First-principles data

When cubic strontium titanium oxide [Pm-3m] is calculated with r²SCAN, the GH is 121.9 GPa, the isotropic Young's modulus in the Voigt–Reuss–Hill (VRH) scheme is 300.7 GPa, the elastic constant C11 is 351.1 GPa, the elastic constant C12 is 106.6 GPa and the elastic constant C44 is 121.7 GPa. Experimentally, it has a shear modulus of 116.8 GPa, a Young's modulus of 285 GPa, a C11 of 315.6 GPa (single crystal, 300 K), a C12 of 100.64 GPa (cubic, single crystal, 298 K) and a C44 of 125 GPa (cubic perovskite, resonant ultrasound spectroscopy).

When Sr2ZrTiO6 [Amm2] is calculated with rigid-ion Morse (force field) (remark: doubtful), the GH is 101.5 GPa, the isotropic Young's modulus in the Voigt–Reuss–Hill (VRH) scheme is 255.1 GPa, the elastic constant C11 is 337.3 GPa, the elastic constant C12 is 87.86 GPa, the elastic constant C13 is 96.48 GPa and the elastic constant C33 is 335.9 GPa.

We ran AM05 on fcc elemental iron (remark: not the ground state; doubtful) and found that its GH is 202.7 GPa, its isotropic Young's modulus in the Voigt–Reuss–Hill (VRH) scheme is 504.0 GPa, its elastic constant C11 is 486.5 GPa, its elastic constant C12 is 246.8 GPa and its elastic constant C44 is 288.3 GPa. Experimentally, Fe (Fm-3m) has a Young's modulus of 120 GPa (austenite (fcc), 1185 K, dynamic technique), a C11 of 154 GPa (γ (fcc), single crystal, 1428 K, adiabatic, approximate), a C12 of 122 GPa (fcc, 1428 K) and a C44 of 77 GPa (γ (fcc), single crystal, 1428 K, adiabatic, approximate). Experimentally, Fe (Im-3m) has a shear modulus of 81.6 GPa (293 K, soft).

We ran PET-MAD-S 1.6 (machine-learned potential) on tetragonal CSi3 [P-4m2] and found that its GH is 78.48 GPa, its isotropic Young's modulus in the Voigt–Reuss–Hill (VRH) scheme is 195.1 GPa, its elastic constant C11 is 183.8 GPa, its elastic constant C12 is 68.50 GPa, its elastic constant C13 is 98.82 GPa and its elastic constant C33 is 273.4 GPa.

When zinc-blende SiGe [F-43m] is calculated with PBEsol, the GH is 56.32 GPa, the isotropic Young's modulus in the Voigt–Reuss–Hill (VRH) scheme is 137.4 GPa, the structural energy difference relative to the Cm form is 10.40 meV per atom, the Vickers hardness HV from an empirical formula is 8.504 GPa and the longitudinal sound velocity vl (polycrystalline) is 6.341 km/s.

We ran PET-MAD-S 1.6 (machine-learned potential) on hexagonal BrCl2Rb3 [P-6m2] and found that its GH is 2.88 GPa, its isotropic Young's modulus in the Voigt–Reuss–Hill (VRH) scheme is 8.13 GPa, its elastic constant C11 is 16.08 GPa, its elastic constant C12 is 15.14 GPa, its elastic constant C13 is 10.65 GPa and its elastic constant C33 is 33.27 GPa.

When orthorhombic Al4As3P [Pmm2] is calculated with PBEsol, the GH is 40.90 GPa, the isotropic Young's modulus in the Voigt–Reuss–Hill (VRH) scheme is 104.0 GPa, the νH is 0.271, the Vickers hardness HV from an empirical formula is 6.176 GPa and the longitudinal sound velocity vl (polycrystalline) is 6.200 km/s.

We ran PET-OMat-S (machine-learned potential) on orthorhombic AsNbPV [Imm2] and found that its GH is 89.49 GPa, its isotropic Young's modulus in the Voigt–Reuss–Hill (VRH) scheme is 225.4 GPa, its νH is 0.259, its longitudinal sound velocity vl (polycrystalline) is 6.474 km/s, its transverse sound velocity vt of the polycrystalline aggregate is 3.691 km/s and its ΘD (elastic) is 486.9 K.

When hexagonal Ag2CuSn3 [P6_3/mmc] is calculated with MACE-MPA-0 (machine-learned potential), the GH is 10.75 GPa, the isotropic Young's modulus in the Voigt–Reuss–Hill (VRH) scheme is 30.21 GPa, the elastic constant C11 is 63.98 GPa, the elastic constant C12 is 57.13 GPa, the elastic constant C13 is 37.59 GPa and the elastic constant C33 is 88.39 GPa.

We ran PET-OMat-S (machine-learned potential) on tetragonal AlCoNi [I4mm] and found that its GH is 61.17 GPa, its isotropic Young's modulus in the Voigt–Reuss–Hill (VRH) scheme is 162.9 GPa, its νH is 0.332, its longitudinal sound velocity vl (polycrystalline) is 5.918 km/s, its transverse sound velocity vt of the polycrystalline aggregate is 2.971 km/s and its ΘD (elastic) is 438.9 K.

We ran PBEsol on rhombohedral InSSeTl [R3m] and found that its GH is 22.95 GPa, its isotropic Young's modulus in the Voigt–Reuss–Hill (VRH) scheme is 59.75 GPa, its elastic constant C11 is 83.84 GPa, its elastic constant C12 is 35.50 GPa, its elastic constant C13 is 35.79 GPa and its elastic constant C33 is 71.22 GPa.

When Pt3HgO6 [Cmmm] is calculated with PBEsol, the GH is 69.84 GPa, the isotropic Young's modulus in the Voigt–Reuss–Hill (VRH) scheme is 189.2 GPa, the νH is 0.355, the longitudinal sound velocity vl (polycrystalline) is 5.016 km/s and the transverse sound velocity vt of the polycrystalline aggregate is 2.379 km/s.